Computed values

The neutral F self-interstitial in sodium hexafluorostannate in P42/mnm, tetragonal (36-atom cell) was studied in PBEsol+D3(BJ), where its net spin moment of the cell equals 1 μB and its largest spin moment on one atom equals 0.635 μB.
KHgS in C2/m, monoclinic was studied in PET-OMAD-S (machine-learned potential), where its bulk modulus equals 29 GPa.
Within DFT-HSE06, PdCu5Zn6 in Cmmm, orthorhombic is found to have a density of states within about 0.4 eV of the Fermi level of 0.223 states/eV per atom.
A (001) slab of ZrBi in P4/nmm, tetragonal (12.6 Å film) was studied in SG4, where its density of states within about 0.2 eV of the Fermi level equals 0.637 states/eV per atom.
Ga substituting for Al in ZrRhAl2 in P4/mmm, tetragonal (1 in 16) was studied in OFR2 (remark: doubtful: it includes the strain energy of another functional's geometry), where its substitution energy equals 0.32 eV.
A neutral Zr vacancy (next to 1 Hf, 12 Zn and 3 Zr) in HfZr3Zn8 in P3m1 (36-atom cell) was studied in HISS, where its density of states within about 0.4 eV of the Fermi level equals 0.647 states/eV per atom.
Within GAM, HgZn2S3 in Cmc21, orthorhombic is found to have a calculated smallest direct gap of 1.304 eV.
A neutral Mn-site vacancy (site 1 of 2) in Co2Mn3O8 in C2/m, monoclinic (26-atom cell) was studied in HLE16, where its net spin moment of the cell equals 0.997 μB and its largest spin moment on one atom equals 3.588 μB.
A (010) slab of scandium(III) telluride in P21/m, monoclinic (4.1 Å film) was studied in HSE12s, where its calculated smallest direct gap equals 2.096 eV.
Within DFT-HSE06, a (010) slab of Co3Si in Cmcm, orthorhombic (11.0 Å film) (remark: doubtful: it includes the strain energy of another functional's geometry) is found to have a surface energy of 0.73 J/m2.
A neutral Mg-site vacancy in Mg4RhNi in I422, tetragonal (24-atom cell) was studied in DFT-HSE06, where its density of states within about 0.4 eV of the Fermi level equals 0.328 states/eV per atom.
MnPd3Ga2 in P4/mmm, tetragonal was studied in DFT-PBEsol, where its energy of formation equals -0.45 eV/atom.
A neutral Cu interstitial in K2AcLaS4 in P2/m (32-atom cell) was studied in DFT-HSE06, where its calculated widest gap near the Fermi level equals 3.225 eV and its calculated gap between filled and empty levels equals 0.000 eV.
Within DFT-r2SCAN, Ag substituting for Zn in ZnN6 in P1, triclinic (1 in 4) is found to have a calculated widest gap near the Fermi level of 3.138 eV and a calculated gap between filled and empty levels of 0.297 eV.
Within DFT-PBEsol, a thin film exposing the (100) face of Nb4SiBi2 (about 10 Å thick (on the ordered crystal's own axes), with Ta for the outermost Nb) is found to have a mean distance to the nearest neighbour of 2.641 Å, a height between the outermost atoms of 9.126 Å and a distance from a replaced site to the nearest atom of the rest of the film of 2.534 Å.
Within MS-B86bl, MgOsO4 in Cmmm is found to have a volume of 11.2 Å³/atom.
N substituting for O (site 2 of 7) in lithium hexatitanate in C2/m, monoclinic (7.69% N) was studied in WC, where its net spin moment of the cell equals 1 μB and its largest spin moment on one atom equals 0.260 μB.
Within DFT-HSE06, SrGeTeO6 in P312, trigonal is found to have a calculated band gap of 5.24 eV.
Within r2SCAN+D3(BJ), K2NiF4-type dicalcium silicate is found to have a volume of 10.5 Å³/atom. As measured, Ca2SiO4 (P21/c) has a volume of 12.32 Å³/atom (diffraction).
The (11-20) surface of Zn4SSe2Te in R3m (10.0 Å film) was studied in DFT-HSE06, where its mean distance to the nearest neighbour equals 2.408 Å, its distance between the film's outermost nuclei equals 9.149 Å and its shortest distance between two atoms equals 2.266 Å.
Ta3Al2C in P4132 was studied in N12, where its energy of formation equals -0.53 eV/atom.
Within DFT-r2SCAN, SrMgPdSi2 in I-4m2, tetragonal is found to have a density of states within about 0.2 eV of the Fermi level of 0.300 states/eV per atom.
Within optB86b-vdW, the (110) surface of Nb3In in P4/mmm (9.6 Å film) is found to have a work function of 4.77 eV.
Within DFT-PBEsol, a neutral Ta-site vacancy in Ta2Pd9Zn in P4/mmm, tetragonal (24-atom cell) is found to have a density of states within about 0.4 eV of the Fermi level of 0.658 states/eV per atom.
Within HISS, In2ZrF6 in C2/m, monoclinic (remark: doubtful: it relaxed to a cell whose proportions differ from the given one's by over 8%) is found to have a calculated widest gap near the Fermi level of 4.043 eV and a calculated gap between filled and empty levels of 4.043 eV.
Within TM, the neutral Ga self-interstitial in Co2Ga3 in P-3m1, trigonal (30-atom cell) is found to have a density of states within about 0.4 eV of the Fermi level of 0.616 states/eV per atom.
Ta substituting for V in NbVCu2Ge4 in P4mm (1 in 4) was studied in DFT (LDA) (remark: doubtful: it includes the strain energy of another functional's geometry), where its substitution energy equals -0.14 eV.
Within DFT-HSE06, a (010) slab of CaIr2B2 in Fddd, orthorhombic (9.2 Å film) is found to have a calculated band gap of 0.00 eV.
InHf2Zr3N4 in C2/m, monoclinic was studied in PET-MAD-S 1.6 (machine-learned potential), where its transverse speed of sound in a polycrystal equals 2.941 km/s and its elastic Debye temperature equals 398.8 K.
Within vdW-DF2, Re substituting for Ir in IrO2 in P42/mnm (1 in 8) (remark: doubtful) is found to have a net spin moment of the cell of 0.205 μB.
Within DFT-PBEsol, a (101) film of Ti3MoCo2 (about 9 Å thick ({310} on the underlying cubic axes), with Ir for the outermost Co) is found to have a density of states within about 0.2 eV of the Fermi level of 1.044 states/eV per atom, a spin polarisation near the Fermi level of 8.62 % and a largest spin moment on one atom of 0.749 μB.
Te substituting for Cl in KO2Cl in Cmcm (1 in 8) was studied in OFR2, where its calculated gap between filled and empty levels equals 0.680 eV.